First-principles data

BeZn<sub>2</sub>O<sub>3</sub> [P2<sub>1</sub>] by r2SCAN => computed smallest valence-to-conduction band separation at the same k-point 2.52 eV
Nb<sub>2</sub>GaNa<sub>2</sub>N<sub>5</sub> [P3m1] by HSE06 => computed smallest valence-to-conduction band separation at the same k-point 1.51 eV, computed band gap with SOC 1.33 eV
ordered Cd<sub>0.5</sub>Zn<sub>0.5</sub>Se [I-42d] by HSE06 => computed smallest valence-to-conduction band separation at the same k-point 1.86 eV [expt.: Cd0.5Zn0.5Se (alloy, F-43m): band gap 2.1 eV (experimental value quoted from Adachi's 2009 compilation)]
Co<sub>2</sub>Rb<sub>6</sub>O<sub>7</sub> [P2<sub>1</sub>/c] by HSE06 => computed smallest valence-to-conduction band separation at the same k-point 3.23 eV
MnAlZr2O5N [P31m] by r²SCAN+U => computed smallest valence-to-conduction band separation at the same k-point 0.93 eV
ZnHg<sub>2</sub>Se<sub>2</sub>Br<sub>2</sub> [C2] by HSE06 => computed smallest valence-to-conduction band separation at the same k-point 2.25 eV, computed band gap with SOC 2.22 eV
CoBrCl [I212121] by r²SCAN+U => computed smallest valence-to-conduction band separation at the same k-point 3.29 eV
VSrO<sub>3</sub>F [P-62m] by r2SCAN => computed smallest valence-to-conduction band separation at the same k-point 3.58 eV
Tm<sub>2</sub>Ge<sub>2</sub>O<sub>7</sub> [Fd-3m] by HSE06 (remark: 4f levels left out) => computed smallest valence-to-conduction band separation at the same k-point 5.49 eV, computed band gap with SOC 5.39 eV
V<sub>3</sub>Mg<sub>2</sub>S<sub>5</sub> [C2/c] by HSE06 => computed smallest valence-to-conduction band separation at the same k-point 3.23 eV
LiZn2ScS4 [R3m] by HSE06 => computed smallest valence-to-conduction band separation at the same k-point 3.05 eV
Mg<sub>3</sub>GeO<sub>5</sub> [P2<sub>1</sub>/m] by r2SCAN => computed smallest valence-to-conduction band separation at the same k-point 3.98 eV
Na19Sm13Bi8O40 [P1] by HSE06 (remark: 4f levels left out) => computed smallest valence-to-conduction band separation at the same k-point 1.73 eV, computed band gap with SOC 1.40 eV
NbLa<sub>2</sub>O<sub>5</sub> [C2/m] by r2SCAN => computed smallest valence-to-conduction band separation at the same k-point 1.24 eV
ordered Ga<sub>0.625</sub>Al<sub>0.375</sub>As [P-4] by HSE06 => computed smallest valence-to-conduction band separation at the same k-point 1.87 eV
Fe<sub>12</sub>BaO<sub>19</sub> [P6<sub>3</sub>mc] by HSE06 => computed smallest valence-to-conduction band separation at the same k-point 2.97 eV